Compound & Space group & System & Theory & Remark & Result & measured \\
\hline
cubic ordered Mo₃Ge₀.₅Si₀.₅ & Pm3̄ & - & TM & - & density of states within about 0.2 eV of the Fermi level 0.499 states/eV per atom & - \\
cubic HgMg₂Pb & Fm3̄m & - & DFT-r2SCAN & - & density 8.251 g/cm³; mean distance to the nearest neighbour 3.101 Å; lattice constant a 7.162 Å; mean distance from the Pb site to its 8 nearest neighbours 3.101 Å & - \\
hexagonal InPd₅ & P6̄m2 & - & DFT-r2SCAN & - & resistivity times mean free path, ρλ (along c) 19.83 10⁻¹⁶ Ω m² & - \\
monoclinic Ge₂InO₇Y & C2 & -2% (001) biaxial strain & DFT-PBEsol & without LO-TO splitting & top optical phonon 904 cm-1 & - \\
Ruddlesden-Popper O₄Sr₂Ti & - & shear strain of +1.5% between the [100] and [001] directions & DFT-r2SCAN & - & lowest optical phonon at the zone centre (negative if imaginary) 117.3 cm⁻¹; mean electronic relative permittivity 4.549; long-wavelength refractive index (mean over directions) 2.133 & unstrained O4Sr2Ti (I4/mmm): electronic permittivity 4.5 (powder, infrared reflectivity fit) \\
rhombohedral Cl₆CsIn₂K & R3 & - & PBEsol+D3 & - & hole mass (harmonic mean over directions) 1.165 m_e; elastic constant C11 41.53 GPa; elastic constant C12 30.48 GPa; elastic constant C13 20.41 GPa; elastic constant C33 23.79 GPa; elastic constant C44 -0.65 GPa & - \\
rhombohedral Br₆NiPt & R3̄ & - & PET-OMat-S (machine-learned potential) & not the ground state & lowest optical phonon at the zone centre (negative if imaginary) 48.22 cm⁻¹ & - \\
rhombohedral ordered Mg₀.₂Hg₀.₈Se & R3m & - & rev-vdW-DF2 & - & volume 30.0 Å³/atom & - \\
hexagonal Al₃Nb₄ & P6/mmm & - & PET-MAD-S 1.6 (machine-learned potential) & without LO-TO splitting & top optical phonon 513 cm-1 & - \\
orthorhombic AlAs₂B₂P & Imm2 & - & DFT-r2SCAN & - & hole mass (harmonic mean over directions) 0.258 m_e & - \\
orthorhombic B₂MoRe & Amm2 & - & HSEsol & - & lowest optical phonon at the zone centre (negative if imaginary) 152.5 cm⁻¹ & - \\
monoclinic Bi₂S₃Sn₂Te₂ & Cm & - & DFT-r2SCAN & - & volume 31.3 Å³/atom & - \\
orthorhombic AlGaO₄Zn & Imma & - & SCAN+rVV10 & - & calculated band gap 3.85 eV & - \\
monoclinic Ca₃I₂MgPSb & Pm & same cell size and shape as Ca₃MgPAsI₂ & DFT-r2SCAN & - & lowest optical phonon at the zone centre (negative if imaginary) 46.56 cm⁻¹ & - \\
orthorhombic BeO₃Zn₂ & Imm2 & - & DFT-r2SCAN & - & lattice constant a 2.985 Å; lattice constant b 9.104 Å; lattice constant c 4.372 Å; density 5.249 g/cm³; mean distance to the nearest neighbour 1.758 Å & - \\
tetragonal Ba₅CaGa₂O₂ & I4/mmm & - & SevenNet-l3i5 (machine-learned potential) & doubtful: the cell and its end members may not have kept one structure & energy of mixing from Ca3GaO and Ba3GaO in the Pm-3m structure 17.83 meV/atom & - \\
rhombohedral Al₂As₄BIn & R3m & - & DFT (LDA) & - & energy of formation -0.10 eV/atom & - \\
tetragonal HfMg & P4/nmm & same cell size and shape as HfCd & DFT-PBEsol & - & density of states within about 0.2 eV of the Fermi level 0.653 states/eV per atom; Drude plasma energy (mean over directions) 4.249 eV; Drude plasma energy (in the basal plane) 4.635 eV; Drude plasma energy (along c) 3.346 eV; resistivity times mean free path, ρλ (mean over directions) 15.08 10⁻¹⁶ Ω m²; resistivity times mean free path, ρλ (in the basal plane) 12.64 10⁻¹⁶ Ω m² & - \\
monoclinic Co₂NiP₆Si₃ & C2 & +2.4% (010) biaxial strain & DFT-PBEsol & - & volume 16.6 Å³/atom & - \\
triclinic S₄VY & P1̄ & at 1 GPa & DD-RSH-CAM & - & calculated smallest direct gap 2.900 eV & - \\
tetragonal Ag₃AsS₄ & I4̄2m & - & BEEF-vdW & - & volume 24.1 Å³/atom & Ag3AsS4 (Pmn21): volume 22.33 Å³/atom (diffraction) \\
trigonal BrCsO₆Pd & P312 & - & DFT-PBEsol & - & elastic constant C33 63.84 GPa; elastic constant C44 11.87 GPa; Poisson's ratio (Hill average) 0.308; longitudinal speed of sound in a polycrystal 4.384 km/s; transverse speed of sound in a polycrystal 2.309 km/s; elastic Debye temperature 303.4 K & - \\
tetragonal AuCuGaInTe₄ & I4̄ & - & DFT-r2SCAN & - & lowest optical phonon at the zone centre (negative if imaginary) 31.57 cm⁻¹ & - \\
tetragonal In₂O₅Sr₂ & I4̄2m & same cell size and shape as Ba₂In₂O₅ & DFT-r2SCAN & - & lowest optical phonon at the zone centre (negative if imaginary) 35.71 cm⁻¹; mean electronic relative permittivity 3.969; long-wavelength refractive index (mean over directions) 1.992; birefringence (extraordinary less ordinary index) -0.021 & - \\